[EAM (force field)] Fe-Co-Ni compound Fe3Co3Ni2 (Fmmm, No. 69): incompressibility = 152 GPa
[DFT-PBEsol] titanium ruthenium silicide (Ti4Ru5Si) (P4/mmm, No. 123): incompressibility = 244 GPa
[DFT-r2SCAN] Y-Fe-Al-Ga compound Y2FeAl2Ga4 (I4/mmm, No. 139): incompressibility = 86 GPa
[PET-OMat-S (machine-learned potential)] Cd3Zn3S2SeTe3 (Cm, No. 8): incompressibility = 46 GPa
[MEAM (force field)] Fe-Co-Ni compound FeCoNi (P4/mmm, No. 123): incompressibility = 196 GPa [experimental value: FeCoNi (alloy, Fm-3m): bulk modulus = 177 GPa (from single-crystal sound velocities)]
[MACE-MPA-0 (machine-learned potential)] barium copper germanide (BaCuGe3) (Fmm2, No. 42): incompressibility = 56 GPa
[DFT-PBEsol] Rb-Ba-Hg-Bi compound RbBaHgBi (F-43m, No. 216): incompressibility = 23 GPa
[DFT-PBEsol] gold chromium telluride (AuCrTe2) (R-3m, No. 166): incompressibility = 51 GPa
[PET-OMat-S (machine-learned potential)] Ti-Ta-Nb compound TiTa2Nb2 (C2/m, No. 12): incompressibility = 160 GPa
[SevenNet-l3i5 (machine-learned potential)] ordered Hf0.75Ti0.25O2 (Immm, No. 71): incompressibility = 212 GPa
[PET-OMAD-S (machine-learned potential)] Mg-Ag-Al compound Mg3Ag4Al (I4/mmm, No. 139): incompressibility = 76 GPa
[DFT-r2SCAN] AgAu3Sn (Cm): incompressibility = 106 GPa